HSE06@PBE predicts that GaAlN₂ [P3m1, #156] (under uniaxial strain of -1.5% in the [0001] direction) has a theoretical lowest direct band-gap energy E_dir of 4.089 eV.
GGA-PBEsol predicts that Ti₂WNiSi₄ [Pm, #6] (-1.2% (001) biaxial strain) has a cell length a of 4.783 Å, a b lattice parameter of 3.653 Å, a unit-cell edge length c of 6.271 Å, a ρ_calc of 6.903 g/cc, a ⟨dNN⟩ of 2.360 Å and a smallest first-neighbour distance of tungsten of 2.543 Å.
r²SCAN predicts that Hf₃VC₄ [Pm-3m, #221] has a ν_VRH of 0.197, a polycrystalline longitudinal elastic wave velocity vl of 6.790 km s⁻¹, a speed of sound (shear waves, polycrystal) of 4.170 km s⁻¹ and a Debye characteristic temperature from elastic data of 604.3 K.
GGA-PBEsol predicts that BAlNP [P3m1, #156] has a formation enthalpy of -0.30 eV/atom.
GGA-PBE predicts that yttrium orthotantalate (YTaO₄) [P-4m2, #115] has a cell length a of 3.589 Å, a unit-cell edge length c of 5.438 Å, a ρ_calc of 7.914 g/cc, a ⟨dNN⟩ of 2.103 Å, a smallest first-neighbour distance of oxygen of 2.024 Å and a longest O bond length in the first coordination shell of 2.595 Å. Measurements on YTaO4 (phase not stated) find a density of 7.5 g/cm³ (Nb-activated phosphor).
LDA predicts that vacancy-ordered double perovskite cesium hexaiodotellurate has a volume per atom of 40.6 A^3/atom.
SevenNet-l3i5+D3(BJ) (machine-learned potential) predicts that 3R-molybdenum(IV) sulfide (+1.5% (0001) biaxial strain) has a wavenumber of the lowest-lying optical phonon at the Brillouin zone centre (negative if imaginary) of 247.4 cm⁻¹.
WC predicts that Mn₂FeNi [P4/mmm, #123] (under uniaxial strain of -2.25% in the [110] direction) has a mean density of states in a window of roughly ±0.2 eV centred on EF of 1.068 states/eV per atom, a spin polarization around the Fermi energy of 27.82 % and a largest atomic spin magnetic moment of 3.366 Bohr magnetons.
LDA gives Mg₂SSe [R-3m, #166] an average electron effective mass of 0.31 mₑ.
PET-OMat-S (machine-learned potential) gives Y₂Sc₂GaN₅ [R3m, #160] a formation enthalpy of -1.44 eV/atom.
rVV10 gives Ge2Sc2Te5 [P-3m1] (+3% uniaxial strain along [1-100]) a volume per atom of 30.2 A^3/atom.
GGA-PBEsol gives Ni₃Pt [Pm-3m, #221] (lattice parameters set to Ni₃Fe values) (remark: doubtful) an average Fermi velocity of 2.504 10⁵ m/s and a spin polarization around the Fermi energy of -55.25 %.
B3LYP gives MoSeTe [R3m, #160] (shear strain of +2.25% between the [1-100] and [11-20] directions) a theoretical lowest direct band-gap energy E_dir of 2.332 eV.
GGA-PBEsol predicts that GeSiO₄ [P3, #143] (P3-type order, 62% pairs of dissimilar atoms) (remark: doubtful: it includes the strain energy of another functional's geometry) has an energy relative to the P321 ordering of 4.292 meV atom⁻¹.
PBE+D3(BJ) predicts that Ga₄Te₃S [P3m1, #156] has a reciprocal of the direction-averaged inverse hole effective mass of 0.300 mₑ, a G_Hill of 17.61 GPa, a polycrystalline Young's modulus (Hill) of 44.04 GPa, an elastic stiffness constant C11 of 76.99 GPa and an elastic stiffness constant C12 of 20.78 GPa.
GGA-PBE predicts that TiZrSi₄ [Amm2, #38] has a mean density of states in a window of roughly ±0.2 eV centred on EF of 0.225 states/eV per atom.
LDA predicts that Cd2ZnTe3 [I-4m2] (-3% uniaxial strain along [001]) has a wavenumber of the lowest-lying optical phonon at the Brillouin zone centre (negative if imaginary) of 31.00 cm⁻¹.
AM05 predicts that RuNbN₂ [P4/mmm, #123] (under 12 GPa) has a mean density of states in a window of roughly ±0.2 eV centred on EF of 0.522 states/eV per atom and an average Fermi velocity of 4.119 10⁵ m/s.
GFN1-xTB (tight binding) gives Si₂CGe [P-4m2, #115] (+1% (001) biaxial strain) a volume per atom of 16.5 A^3/atom.
r²SCAN predicts that IrCu₂Al [R3m, #160] (under 5 GPa) has a (V − V0)/V0 of -2.371 %.
MACE-MPA-0 (machine-learned potential) predicts that InGaAlN3 [Imm2] has a volume per atom of 12.6 A^3/atom.
GGA-PBE predicts that Sn2ZrTiO6 [P4mm] has an average electron effective mass of 1.07 mₑ.
LAK predicts that Sn₂SSe [R-3m, #166] (R-3m-type order, 38% pairs of dissimilar atoms) (remark: doubtful: it includes the strain energy of another functional's geometry) has a ΔE relative to the R-3m ordered structure (12% unlike pairs) of 0.286 meV atom⁻¹.
PBE+D3(BJ) predicts that BAlAsBi [R3m, #160] has a reciprocal of the direction-averaged inverse hole effective mass of 0.079 mₑ.
rigid-ion Morse (force field) gives cubic calcium titanium oxide [Pm-3m, #221] (under 1.5 GPa) a volume per atom of 11.3 A^3/atom. Measurements on CaTiO3 (Pnma) at ambient pressure find a volume of 11.18 Å³/atom (diffraction).
PW91 gives TlCrS₂ [R3m, #160] a theoretical band gap of 0.00 eV.
LDA predicts that Bi₂RuVO₆ [P4/mmm, #123] has a magnetization M of 0.05 Bohr magnetons per atom.
GW (G₀W₀@PBE) gives cubic boron monophosphide (ε = +3% along [111], all other strain components zero) a theoretical lowest direct band-gap energy E_dir of 3.803 eV. In experiments on BP (F-43m), the smallest direct gap is 4.25 eV (film, photo- and electroreflectance).
GGA-PBE gives MgZnO₂ [P-4m2, #115] (shear strain of +3% between the [100] and [001] directions) a total energy per atom referenced to zero strain of 2.440 meV atom⁻¹ and a stress in shear of 2.136 GPa.
GGA-PBE predicts that Ti₂SiGe [P2/m, #10] (+3% (001) biaxial strain) has a wavenumber of the lowest-lying optical phonon at the Brillouin zone centre (negative if imaginary) of 56.03 cm⁻¹.
MACE-MPA-0 (machine-learned potential) gives BaMnPBi [I4/mmm, #139] (remark: not the ground state) a compression modulus of 32 GPa.
PBEsol+D3 predicts that zinc metasilicate (ZnSiO₃) [Imm2, #44] (+2% (010) biaxial strain, out-of-plane dimension fixed) has an average electron effective mass of 0.30 mₑ.